{"formula": "SnAs", "sg": "P63/mmc", "xc": "DFT-LDA", "calculated band gap [eV]": 0.0}
{"formula": "InGaSTe", "sg": "P-3m1, #164", "case": "(0001) biaxial strain, ε = -0.5%", "xc": "BEEF-vdW", "calculated band gap [eV]": 0.0}
{"formula": "Ga2Al2P3Sb", "sg": "C2", "case": "at 1.5 GPa", "xc": "r²SCAN", "calculated band gap [eV]": 1.4}
{"formula": "In6AlN7", "sg": "R3m", "xc": "HSE", "calculated band gap [eV]": 0.8}
{"formula": "Mg2CdZnO4", "sg": "P-42m, #111", "xc": "HSE", "calculated band gap [eV]": 3.0}
{"formula": "AsSI", "sg": "P3m1", "case": "on the lattice of SbSI", "xc": "PBEsol+D3(BJ)", "calculated band gap [eV]": 1.4}
{"formula": "magnesium metasilicate", "sg": "R32, #155", "xc": "GW (G₀W₀@r²SCAN)", "calculated band gap [eV]": 8.3, "observed": "MgSiO3 (enstatite, Pbca): band gap 8.8 eV (300 K, normal-incidence specular reflectance)"}
{"formula": "Sc3SiSe2", "sg": "Immm, #71", "xc": "HSE", "calculated band gap [eV]": 0.0}
{"formula": "BeZn3Se4", "sg": "Pm, #6", "case": "(010) biaxial strain, ε = +0.8%", "xc": "HSE", "calculated band gap [eV]": 2.8}
{"formula": "KInO2", "sg": "P63/mmc, #194", "case": "(11-20) biaxial strain, ε_∥ = +2%, ε_⊥ = 0", "xc": "HSE", "calculated band gap [eV]": 3.4}
{"formula": "Sr2MgAu", "sg": "Amm2, #38", "xc": "GGA-PBEsol", "calculated band gap [eV]": 0.0}
{"formula": "TaVCSe2", "sg": "P3m1, #156", "case": "at the lattice parameters of TaNbCSe2", "xc": "PBEsol+DMFT", "calculated band gap [eV]": 0.0}
{"formula": "CdMg6S7", "sg": "R3m, #160", "xc": "OFR2", "calculated band gap [eV]": 2.5}
{"formula": "Cs2ThBr2Cl3I", "sg": "Fmm2, #42", "xc": "optB88-vdW", "calculated band gap [eV]": 3.6}
{"formula": "KTlI2", "sg": "R3m, #160", "xc": "DD-r²SCANH", "calculated band gap [eV]": 4.6}
{"formula": "hexagonal tungsten carbide", "case": "(11-20) biaxial strain, ε = +3%", "xc": "r²SCAN+SOC", "calculated band gap [eV]": 0.0, "observed": "unstrained WC (P-6m2): band gap 0 eV (a metal, no gap)"}
{"formula": "Y2InN", "sg": "P63/mmc, #194", "xc": "vdW-DF2", "calculated band gap [eV]": 0.0}
{"formula": "HgP2", "sg": "Pna21", "case": "+1.5% uniaxial strain along [001], other dimensions held", "xc": "DD-PBE0+SOC", "calculated band gap [eV]": 1.6}
{"formula": "Mg2ZnO3", "sg": "Cc, #9", "xc": "HSE", "calculated band gap [eV]": 4.2}
{"formula": "1T-platinum disulfide", "sg": "P-3m1, #164", "xc": "HSE06+D3(BJ)", "calculated band gap [eV]": 1.1, "observed": "band gap 0.7 eV (powder, quoted from Hulliger)"}
{"formula": "CdMg2S2Se", "sg": "R3m", "case": "at 2 GPa", "xc": "evGW0@r²SCAN", "calculated band gap [eV]": 3.2}
{"formula": "CaCd3Al", "sg": "I4mm, #107", "case": "pressurized to 2 GPa", "xc": "DFT-LDA", "calculated band gap [eV]": 0.0}
{"formula": "Hf2Te2Se5S3", "sg": "P1, #1", "xc": "RS-DDH", "calculated band gap [eV]": 1.0}
{"formula": "AgInSe2", "sg": "P3m1", "xc": "HSE", "calculated band gap [eV]": 0.0, "observed": "AgInSe2 (I-42d): band gap 1.2 eV"}
{"formula": "V4In2CO", "sg": "P-3m1, #164", "xc": "r²SCAN+SOC", "calculated band gap [eV]": 0.0}
{"formula": "Ge2C3", "sg": "C2/m", "case": "on the lattice of Si2C3", "xc": "GW (G₀W₀@r²SCAN)", "calculated band gap [eV]": 1.1}
{"formula": "Co7Au", "sg": "Fm-3m, #225", "xc": "PBEsol+DMFT", "calculated band gap [eV]": 0.0}
{"formula": "CdZn5S4Te2", "sg": "Cm, #8", "xc": "HSE", "calculated band gap [eV]": 1.8}
{"formula": "Ti2NbV2Fe", "sg": "C2/m, #12", "case": "(100) biaxial strain, ε = -4.5%", "xc": "HSE", "calculated band gap [eV]": 0.0}
{"formula": "potassium fluoride", "sg": "Fm-3m, #225", "xc": "HSEsol", "calculated band gap [eV]": 8.0, "observed": "band gap 10.7 eV (rocksalt)"}
{"formula": "In2AlGaP2Sb2", "sg": "Cm, #8", "case": "(010) biaxial strain, ε_∥ = -2.4%, ε_⊥ = 0", "xc": "TPSSh", "calculated band gap [eV]": 1.2}
{"formula": "scandium aluminate", "sg": "Pmc21, #26", "xc": "HSE", "calculated band gap [eV]": 5.4}